zincblende indium antimonide; r2SCAN; Hill-averaged shear modulus G_H: 22.23 GPa; Young's modulus (Voigt–Reuss–Hill average): 56.85 GPa; elastic stiffness c11: 62.75 GPa; elastic stiffness c12: 32.82 GPa; elastic stiffness c44: 28.99 GPa; Poisson's ratio (Voigt–Reuss–Hill average): 0.279; vs experimental value: shear modulus 22.1 GPa (isotropic average of measured elastic constants), Young's modulus 61.9 GPa (zincblende, isotropic polycrystal average), C11 64.7 GPa (cubic), C12 36.5 GPa (single crystal, 298 K, adiabatic), C44 30.2 GPa (cubic, single crystal, 298 K), Poisson's ratio 0.298 (isotropic average of measured elastic constants)
diamond-cubic germanium; PBE; Hill-averaged shear modulus G_H: 44.04 GPa; Young's modulus (Voigt–Reuss–Hill average): 106.2 GPa; elastic stiffness c11: 104.4 GPa; elastic stiffness c12: 37.87 GPa; elastic stiffness c44: 53.14 GPa; Poisson's ratio (Voigt–Reuss–Hill average): 0.205; vs experimental value: shear modulus 53.82 GPa (cubic, 298 K), Young's modulus 130.3 GPa (298 K, quasi-isotropic), C11 128.4 GPa (single crystal, 298 K, adiabatic), C12 47.9 GPa (diamond, single crystal), C44 67.1 GPa (single crystal, 298 K), Poisson's ratio 0.27 (298 K)
InCu2GaO4 in P2/m; MACE-MPA-0 (machine-learned potential); Hill-averaged shear modulus G_H: 46.07 GPa; Young's modulus (Voigt–Reuss–Hill average): 123.5 GPa; Poisson's ratio (Voigt–Reuss–Hill average): 0.340; aggregate compressional wave velocity V_P: 5.609 km s⁻¹; polycrystalline transverse sound velocity: 2.761 km s⁻¹; elastic Debye temperature θ_D: 393.5 K
AlIn3N4 in P3m1; PET-OMAD-S (machine-learned potential); Hill-averaged shear modulus G_H: 56.02 GPa; Young's modulus (Voigt–Reuss–Hill average): 148.6 GPa; elastic stiffness c11: 216.8 GPa; elastic stiffness c12: 105.6 GPa; elastic stiffness c13: 94.86 GPa; elastic stiffness c33: 263.1 GPa
Ni4N in P-43m; MACE-MPA-0 (machine-learned potential); Hill-averaged shear modulus G_H: 14.68 GPa; Young's modulus (Voigt–Reuss–Hill average): 42.81 GPa; elastic stiffness c11: 191.3 GPa; elastic stiffness c12: 158.5 GPa; elastic stiffness c44: 13.65 GPa; Poisson's ratio (Voigt–Reuss–Hill average): 0.458
K8SeS3 in Pm-3m; PBE; Hill-averaged shear modulus G_H: 9.32 GPa; Young's modulus (Voigt–Reuss–Hill average): 23.78 GPa; elastic stiffness c11: 32.81 GPa; elastic stiffness c12: 10.14 GPa; elastic stiffness c44: 8.17 GPa
NbTaNa2O6 in R3; SevenNet-0 (machine-learned potential); Hill-averaged shear modulus G_H: 51.42 GPa; Young's modulus (Voigt–Reuss–Hill average): 133.6 GPa; elastic stiffness c11: 199.2 GPa; elastic stiffness c12: 70.35 GPa; elastic stiffness c13: 69.20 GPa; elastic stiffness c33: 184.5 GPa
Al5CuMoW in P4/mmm; EAM (force field); Hill-averaged shear modulus G_H: 29.25 GPa; Young's modulus (Voigt–Reuss–Hill average): 79.30 GPa; elastic stiffness c11: 117.0 GPa; elastic stiffness c12: 98.31 GPa; elastic stiffness c13: 74.91 GPa; elastic stiffness c33: 103.4 GPa
silver aluminum telluride in R3m; MACE-MPA-0 (machine-learned potential); Hill-averaged shear modulus G_H: 8.64 GPa; Young's modulus (Voigt–Reuss–Hill average): 23.97 GPa; elastic stiffness c11: 45.05 GPa; elastic stiffness c12: 28.58 GPa; elastic stiffness c13: 27.03 GPa; elastic stiffness c33: 66.41 GPa
ZnAg2Li4Si in R3m; MACE-MPA-0 (machine-learned potential); Hill-averaged shear modulus G_H: 25.61 GPa; Young's modulus (Voigt–Reuss–Hill average): 65.48 GPa; elastic stiffness c11: 103.4 GPa; elastic stiffness c12: 29.21 GPa; elastic stiffness c13: 17.81 GPa; elastic stiffness c33: 107.0 GPa
AlScLa2O6 in R-3; SevenNet-0 (machine-learned potential); Hill-averaged shear modulus G_H: 45.85 GPa; Young's modulus (Voigt–Reuss–Hill average): 125.4 GPa; elastic stiffness c11: 261.6 GPa; elastic stiffness c12: 137.7 GPa; elastic stiffness c13: 92.95 GPa; elastic stiffness c33: 258.3 GPa
MgBe2As2 in P-3m1; CHGNet 0.3.0 (machine-learned potential); Hill-averaged shear modulus G_H: 12.63 GPa; Young's modulus (Voigt–Reuss–Hill average): 36.11 GPa; elastic stiffness c11: 116.5 GPa; elastic stiffness c12: 66.78 GPa; elastic stiffness c13: 71.49 GPa; elastic stiffness c33: 119.3 GPa